DFT results

| Formula | Space group | Method | Remark | Magnetic moment [μB per atom] | observed |
|---|---|---|---|---|---|
| CuCd(SeO3)2 | P21/c | vdW-DF2 | in its own antiferromagnetic order | 0.00 | - |
| orthorhombic Bi1 Cl1 Cu3 O8 Se2 | Pmmn | PBE+D3 | in its own antiferromagnetic order | 0.00 | - |
| MgFe2O4 | Imma | revPBE+D3 | D3 may have made this false | 0.00 | MgFe2O4 (spinel, Fd-3m): saturation moment per atom 0.157 μB |
| tetragonal Si1 U3 | I4/mcm | revPBE | - | 0.00 | - |
| rhombohedral Ir3 La1 | R3̄m | optB88-vdW | - | 0.00 | - |
| 1T-CrTe₂ | - | optB86b-vdW | - | 0.82 | saturation moment per atom 0.5667 μB |
| tetragonal Co1 Ge3 La1 | I4mm | LAK | - | 0.00 | - |
| orthorhombic Cl1 Fe1 O1 | Pmmn | r2SCAN0 | in its own antiferromagnetic order | 0.00 | - |
| orthorhombic Eu1 Ga2 Se4 | Fddd | HSE06+D3 | - | 0.00 | - |
| rock-salt TiN | Fm-3m | r2SCAN+rVV10 | - | 0.00 | - |
| Sr2CuO2Cl2 | I4/mmm | GGA-PBEsol | - | 0.00 | - |
| C15 Laves phase CeIr₂ | - | optB86b-vdW | - | 0.00 | - |
| shandite-type Co₃Sn₂S₂ | - | r2SCAN+rVV10 | - | 0.14 | saturation moment per atom 0.1286 μB (single crystal, 2 K, SQUID magnetometry) |
| AlB2-type MnB2 | P6/mmm | rev-vdW-DF2 | in its own antiferromagnetic order | 0.00 | saturation moment per atom 0.0833 μB (AlB2 type, bulk magnetic measurements) |
| Y2Fe14B | P42/mnm | r2SCAN+D4 | - | 1.94 | saturation moment per atom 1.85 μB (tetragonal, 4.2 K) |
| Ba2GdInSe5 | Cmc21 | HSE06+D3 | in its own antiferromagnetic order | 0.00 | - |